DFT results

Cl6 Li1 Lu1 Rb2 in No. 225 was studied in PBEsol+D3, where its computed widest gap near the Fermi level equals 5.069 eV and its computed gap between filled and empty levels equals 5.069 eV.

Al5 Ga2 N7 in No. 12 was studied in HSE, where its computed widest gap near the Fermi level equals 4.417 eV and its computed gap between filled and empty levels equals 4.417 eV.

A F dopant on an O site (site 3 of 3) in N1 O3 Sc3 in No. 11 (1 in 12) was studied in HSE, where its computed widest gap near the Fermi level equals 2.308 eV and its computed gap between filled and empty levels equals 0.000 eV.

Within HSE, a N dopant on an O site in ScOF (scandium oxyfluoride) in No. 62 (1 in 16) is found to have a computed widest gap near the Fermi level of 3.055 eV, a computed gap between filled and empty levels of 2.742 eV, a net spin moment of the cell of 1 μB and a largest spin moment on one atom of 0.741 μB.

Within r²SCAN, an As dopant on an O site in ilmenite cadmium metastannate in No. 148 (1 in 24) is found to have a computed widest gap near the Fermi level of 0.926 eV and a computed gap between filled and empty levels of 0.000 eV. As measured, undoped CdSnO3 (ilmenite, R-3) has a band gap of 3.07 eV.

A neutral Mn vacancy defect (site 1 of 2) in Co2 Mn3 O8 in No. 12 (26-atom cell) was studied in HSE, where its computed widest gap near the Fermi level equals 2.212 eV, its computed gap between filled and empty levels equals 2.212 eV, its net spin moment of the cell equals 1 μB and its largest spin moment on one atom equals 3.041 μB.

Cl6 In2 Na1 Sc1 in No. 146 was studied in r²SCAN, where its computed widest gap near the Fermi level equals 3.301 eV and its computed gap between filled and empty levels equals 3.301 eV.

A Ge dopant on a Si site in wurtz-stannite MgCu2SiS4 (1 in 4) was studied in B1WC, where its computed widest gap near the Fermi level equals 2.594 eV and its computed gap between filled and empty levels equals 2.594 eV. Measurements on undoped MgCu2SiS4 (orthorhombic, Pmn21) find a band gap of 3.2 eV.

A neutral Li antisite on the Cl site in Cl6 Cs2 Li1 Rh1 in No. 164 (30-atom cell) was studied in HSE, where its computed widest gap near the Fermi level equals 1.832 eV and its computed gap between filled and empty levels equals 1.832 eV.

A Br dopant on a S site (site 1 of 8) in Hf1 S8 Sn1 Zr2 in No. 156 (1 in 24) was studied in PBE0 (remark: doubtful), where its computed widest gap near the Fermi level equals 1.319 eV, its net spin moment of the cell equals 0.500 μB and its largest spin moment on one atom equals 0.059 μB.

A freestanding sheet of Ga8 Se5 Te3 was studied in HISS, where its computed widest gap near the Fermi level equals 2.713 eV and its computed gap between filled and empty levels equals 2.713 eV.

Within HSE, neutral Cu at an interstitial site in O5 Sb1 V1 in No. 15 (28-atom cell) (remark: doubtful) is found to have a computed widest gap near the Fermi level of 0.831 eV.

A Pb dopant on a Na site in Li1 Na1 S1 in No. 129 (12.5% Pb) was studied in HSE, where its computed widest gap near the Fermi level equals 1.803 eV, its computed gap between filled and empty levels equals 0.870 eV, its net spin moment of the cell equals 1 μB and its largest spin moment on one atom equals 0.310 μB.

LiBrF4 in I-4 was studied in RS-DDH, where its computed widest gap near the Fermi level equals 7.674 eV and its computed gap between filled and empty levels equals 7.674 eV.

Within DD-r2SCANH, Li substituting for Sn in rutile SnO2 in P42/mnm (1 in 8) (remark: doubtful) is found to have a computed widest gap near the Fermi level of 1.426 eV, a net spin moment of the cell of 3 μB and a largest spin moment on one atom of 0.438 μB. Experimentally, undoped SnO2 (P42/mnm) has a band gap of 3.6 eV (300 K, optical).

Within TPSSh, a neutral As-on-Al antisite (site 1 of 2) in In3Ga2Al2As7 in P1 (28-atom cell) is found to have a computed widest gap near the Fermi level of 0.312 eV and a computed gap between filled and empty levels of 0.312 eV.

Within HSE, a Hg dopant on an In site (6-fold site) in brownmillerite-type Sr2In2O5 (1 in 8) (remark: doubtful) is found to have a computed widest gap near the Fermi level of 0.972 eV.

A Bi dopant on a Se site in orthorhombic germanium selenide (1 in 16) was studied in HSE, where its computed widest gap near the Fermi level equals 0.856 eV and its computed gap between filled and empty levels equals 0.000 eV. When undoped GeSe (orthorhombic distorted rocksalt, Pnma) is measured, the band gap is 1.1 eV.

Cd1 Hg1 S1 Se1 in No. 8 was studied in SOGGA11-X, where its computed widest gap near the Fermi level equals 2.474 eV and its computed gap between filled and empty levels equals 2.474 eV.

Within r²SCAN, a Ni dopant on a Si site (6-fold site) in Ba1 O9 Si4 in No. 188 (1 in 8) is found to have a computed widest gap near the Fermi level of 3.417 eV and a computed gap between filled and empty levels of 1.776 eV.

N6 Zn1 in No. 5 was studied in BLYP+U, where its computed widest gap near the Fermi level equals 3.915 eV and its computed gap between filled and empty levels equals 3.915 eV.

As5 Ga7 Sb2 in No. 1 was studied in HSE, where its computed widest gap near the Fermi level equals 0.766 eV and its computed gap between filled and empty levels equals 0.766 eV.

Cd1 Cu2 Se4 Si1 in No. 31 was studied in AK13, where its computed widest gap near the Fermi level equals 1.330 eV and its computed gap between filled and empty levels equals 1.330 eV.

A neutral Te vacancy (site 1 of 4) in Cd4ZnSeTe4 in Cm (30-atom cell) was studied in HSE, where its computed widest gap near the Fermi level equals 1.338 eV and its computed gap between filled and empty levels equals 1.338 eV.